Computed values

When CaNb2O6 (C2/m, #12) (-1% (001) biaxial strain) is calculated with DFT-r2SCAN, the lowest zone-center optical phonon frequency (negative if imaginary) is 148.6 cm-1, the mean high-frequency relative permittivity is 3.966 and the n_avg (long-wavelength limit, mean over directions) is 1.991. Experimentally, unstrained CaNb2O6 (Pbcn) has a refractive index of 2.1 (along b, immersion in S-Se melts).

We ran HSE06+D3(BJ) on Mg2SCl2 (P-3m1, #164) and found that its calculated VBM–CBM gap is 5.19 eV.

When CdHg4Se3Te2 (Imm2) (+0.8% biaxial strain in the (001) plane) is calculated with DFT-r2SCAN, the longest Cd bond length in the first coordination shell is 2.820 Å and the strain perpendicular to the (001) plane is -1.240 %.

We ran DFT-r2SCAN on MgZn2S3 (P3m1, #156) (keeping the MgZn2Se3 lattice) and found that its average nearest-neighbour interatomic distance is 2.461 Å and its ⟨d⟩ from the S site to its 4 NNs is 2.493 Å.

We ran optB86b-vdW+SOC on Mn2GeSe4 (Cmmm, #65) (keeping the Mn2SnSe4 lattice) and found that its magnetization M is 0.00 μB per atom.

When LiZrNO (P-6m2, #187) is calculated with DFT-r2SCAN, the electron band mass is 0.51 m0.

When AgYTe2 (R3m, #160) is calculated with vdW-DF-cx, the average volume per atom is 33.3 Å³ per atom.

We ran DFT-PBEsol on SrCaMgP2 (Cmc2_1, #36) and found that its ΔHf is -1.10 eV per atom.

When K3HCl2 (P-3m1, #164) (uniaxial [11-20] strain of -1.5%) is calculated with DFT (LDA), the calculated VBM–CBM gap is 3.22 eV.

We ran DFT-r2SCAN on Sr3Sc4O9 (R3, #146) and found that its lattice parameter a is 5.671 Å, its lattice parameter c is 23.61 Å, its density ρ is 4.446 g/cm^3 and its average nearest-neighbour interatomic distance is 2.147 Å.

When TaNb2Te6H3 (Cm, #8) is calculated with SevenNet-0+D3(BJ) (machine-learned potential), the ΔHf is -0.38 eV per atom.

We ran DFT-PBEsol on HfTi2WN4 (Pmm2) and found that its bulk elastic modulus is 317 GPa.

We ran DFT-PBEsol on BaCd2C3N6 (C2/m, #12) and found that its mean high-frequency relative permittivity is 4.250 and its n_avg (long-wavelength limit, mean over directions) is 2.062.

When MgCd4Te5 (I-4m2, #119) (under biaxial strain of -3% in the (001) plane, other dimensions fixed) is calculated with DFT-HSE06, the lowest zone-center optical phonon frequency (negative if imaginary) is 27.85 cm-1.

We ran vdW-DF2 on CsIS3 (R3m, #160) and found that its calculated VBM–CBM gap is 0.32 eV.

When NaK2Cl3 (I4/mmm) is calculated with MS0, the ΔHf is -2.04 eV per atom.